First-principles data

r2SCAN+rVV10 run on cinnabar (HgS) [P3221] finished: atomic volume = 23.8 A^3/atom [lab value: volume = 23.55 Å³/atom (diffraction)]
DFT-r2SCAN run on Nb₂BaO₆ [P3̄1m, trigonal] finished: atomic volume = 15.6 A^3/atom [lab value: Nb2BaO6 (P21/c): volume = 13.86 Å³/atom (diffraction)]
DFT-r2SCAN run on CoCuSmCaO₆ [Cm, monoclinic] finished: atomic volume = 10.6 A^3/atom
DFT-r2SCAN run on AlGaBeSe₄ [I4̄, tetragonal] finished: atomic volume = 22.4 A^3/atom
DFT-r2SCAN run on NaH [F4̄3m, cubic] finished: atomic volume = 17.5 A^3/atom [lab value: NaH (Fm-3m): volume = 14.53 Å³/atom (diffraction)]
r2SCAN+rVV10 run on Cd₂SbP₂Br [C2/c, monoclinic] finished: atomic volume = 26.1 A^3/atom
DFT-r2SCAN run on ZnCaSi [P6̄m2, hexagonal] finished: atomic volume = 21.4 A^3/atom
DFT-r2SCAN run on FeHf₂H₂ [I4/mmm, tetragonal] finished: atomic volume = 11.7 A^3/atom
r2SCAN+rVV10 run on ZrBrCl [Pm, monoclinic] finished: atomic volume = 23.4 A^3/atom
DFT-r2SCAN run on BiTlS₂ [R3̄m, rhombohedral] finished: atomic volume = 27.4 A^3/atom [lab value: volume = 26.59 Å³/atom (295 K, diffraction)]
DFT-r2SCAN run on MoZrK₂O₆ [Fm3̄m, cubic] finished: atomic volume = 13.1 A^3/atom
DFT-r2SCAN run on zircon-type ThGeO₄ finished: atomic volume = 14.4 A^3/atom [lab value: volume = 14.24 Å³/atom (diffraction)]